Computed values

When PbBiO2I in Cmcm, #63 is calculated with r²SCAN, the calculated band gap is 2.41 eV. In experiments on PbBiO2I (alloy, I4/mmm), the band gap is 2.39 eV (optical absorption edge).

We ran GW (G0W0@HSE06) on CaO2 in Immm, #71 (start: HSE06) and found that its calculated band gap is 6.09 eV.

We ran HSE06 on Tl4TiO4 in Cm, #8 and found that its calculated band gap is 1.32 eV.

We ran r²SCAN on ZnMn2N2 in I4/mmm, #139 and found that its calculated band gap is 0.00 eV.

We ran r²SCAN on NaAlF4 in P4/mbm, #127 and found that its calculated band gap is 7.08 eV.

When LaAsTe in Pnma, #62 is calculated with HSE06, the calculated band gap is 0.44 eV.

We ran r²SCAN on RhGe in P63/mmc, #194 and found that its calculated band gap is 0.00 eV. Experimentally, RhGe (P213) has a band gap of 0 eV (metallic, no gap).

When anti-K2NiF4-type Sr4Sb2O is calculated with HSE06, the calculated band gap is 1.56 eV.